MgIn8 [I4/mmm], (001) surface, 7.3 Å film
functional: WC
remark: doubtful
D(E) averaged from about 0.2 eV below to about 0.2 eV above EF: 0.180 states/eV per atom

monoclinic Hf2Zr2Co2In5 [P2/m]
functional: HSE06
D(E) averaged from about 0.4 eV below to about 0.4 eV above EF: 0.361 states/eV per atom

orthorhombic ordered BaSe0.25Te0.75 [Cmmm], phosphorus substitutional on selenium, substitution level 1/4
functional: HSE06
remark: doubtful: it includes the strain energy of another functional's geometry
substitution energy E_sub: 3.41 eV

tetragonal Ba2YO3F (100) surface [P4/nmm], d_slab = 8.7 Å
functional: HSE06
theoretical min. direct gap: 3.780 eV

hexagonal ordered Mg0.75Cd0.25B2 [P6/mmm]
functional: LAK
theoretical E_gap: 0.00 eV

GdAgSi [P-62m]
functional: r2SCAN
K0: 91 GPa

hexagonal ScAuIn [P-62m], neutral vacancy on the gold sublattice (next to 3 In and 6 Sc), 27 atoms per supercell, pure elements as reference
functional: PBEsol
formation energy E_f: 2.31 eV

VTlF2, (11-20)-oriented film, ≈10-Å-thick layer with the outermost Tl substituted by Al, indices in the ordered crystal's lattice basis
functional: PBEsol
magnetic moment: 0.73 μ_B/atom

Hf5ZrRu6 [Cmmm]
functional: PBEsol
formation energy from the elements: -0.74 eV/atom

HgZn4S2Te3 [R3m], (11-20) surface, 6.2 Å film
functional: r2SCAN
⟨dNN⟩: 2.436 Å
extent of the slab's atomic coordinates along the surface normal: 5.179 Å
shortest nearest-neighbor distance: 2.259 Å

tetragonal CrNi2 (001) surface [I4/mmm], d_slab = 10.7 Å
functional: r2SCAN
theoretical E_gap: 0.00 eV

SrLaPt2As2 [P-3m1], (11-20) surface, 4.3 Å film
functional: BEEF-vdW
remark: doubtful: it includes the strain energy of another functional's geometry
surface energy: 0.91 J/m²

cubic ZrFeZn4 [F-43m]
functional: HSE06
theoretical largest eigenvalue gap in the neighborhood of the Fermi level: 0.390 eV
theoretical electronic gap between occupied and empty levels: 0.390 eV

Y2Co12P7 [P-6], Se substituting for P (site 1 of 3), 1 in 14
functional: PBEsol
D(E) averaged from about 0.4 eV below to about 0.4 eV above EF: 0.705 states/eV per atom
spin polarization around the Fermi energy: -2.34 %
total spin magnetic moment of the cell: 8.022 μ_B
maximum site-projected spin moment: 0.583 μ_B

TaMo2Si6 [C2/m], (100) surface, 17.8 Å film
functional: PBEsol
D(E) averaged from about 0.2 eV below to about 0.2 eV above EF: 0.331 states/eV per atom

trigonal Sr6Pt2Au (10-11) surface [P-31m], d_slab = 9.5 Å
functional: r2SCAN
work function φ: 2.62 eV

tetragonal RhNi4 [I4/m]
functional: MVS
spin polarization around the Fermi energy: -76.68 %
maximum site-projected spin moment: 0.871 μ_B

orthorhombic ordered Mg0.4Cd0.2Hg0.4Te [C222]
functional: HISS
theoretical E_gap: 1.69 eV

UPt3 [P63/mmc], (0001) surface, 9.9 Å film
functional: PBEsol
work function φ: 4.44 eV

D022 vanadium trialuminide, lithium substitutional on vanadium, substitution level 1/9
functional: r2SCAN
substitution energy E_sub: 1.56 eV

orthorhombic cobalt monoboride [Cmcm]
functional: PBEsol
volume: 7.6 Å3/atom
lab value: CoB (Pnma): volume = 7.86 Å³/atom (diffraction)

Pb4S3Se [P2/m], neutral S vacancy (site 1 of 3), 32-atom cell, from the pure elements
functional: rVV10
formation energy E_f: 2.43 eV

ZrNbSb [Pnma]
functional: MACE-MPA-0 (machine-learned potential)
K0: 155 GPa

orthorhombic Co2Ni3Al3 [Amm2]
functional: SOGGA11
remark: doubtful: it includes the strain energy of another functional's geometry
formation energy from the elements: -0.41 eV/atom

Sr2Mg2SiGe [P4mm], Zn substituting for Mg, 1 in 8
functional: r2SCAN+SOC
D(E) averaged from about 0.4 eV below to about 0.4 eV above EF: 0.096 states/eV per atom

orthorhombic calcium fluoride [Pnma], cerium substitutional on calcium, substitution level 1/8
functional: PBEsol+U+SOC
remark: doubtful
total spin magnetic moment of the cell: 1.893 μ_B
maximum site-projected spin moment: 1.450 μ_B
largest orbital moment magnitude on any atom: 0.627 μ_B

orthorhombic Ba2PN3 (110) surface [Cmcm], d_slab = 5.5 Å
functional: PBEsol
EA: 1.95 eV

tetragonal Fe4Co5 [I4/mmm]
functional: LDA
D(E) averaged from about 0.2 eV below to about 0.2 eV above EF: 1.025 states/eV per atom
spin polarization around the Fermi energy: -70.86 %
maximum site-projected spin moment: 2.675 μ_B

rhombohedral Hf5ZrN6 [R32], neutral nitrogen interstitial, supercell size: 48 atoms
functional: HSE12s
D(E) averaged from about 0.4 eV below to about 0.4 eV above EF: 0.195 states/eV per atom

PdAgS4 [P2/c]
functional: r2SCAN
lattice parameter along the a axis: 7.901 Å
cell parameter along the b axis: 4.054 Å
lattice constant c: 8.608 Å
ρ_calc: 4.748 g/cm³
⟨dNN⟩: 2.179 Å
lattice angle β of the conventional cell: 119.6 deg

orthorhombic YAgSeTe [Cmm2]
functional: DD-RSH-CAM+SOC
theoretical largest eigenvalue gap in the neighborhood of the Fermi level: 1.525 eV
theoretical electronic gap between occupied and empty levels: 1.525 eV

monoclinic vanadium(III) chloride [C2/m], 2D slab, 2L
functional: PBEsol+DMFT
largest local d moment surviving at long times in the paramagnet: 2.019 μ_B
instantaneous d-shell moment (maximum over sites): 2.252 μ_B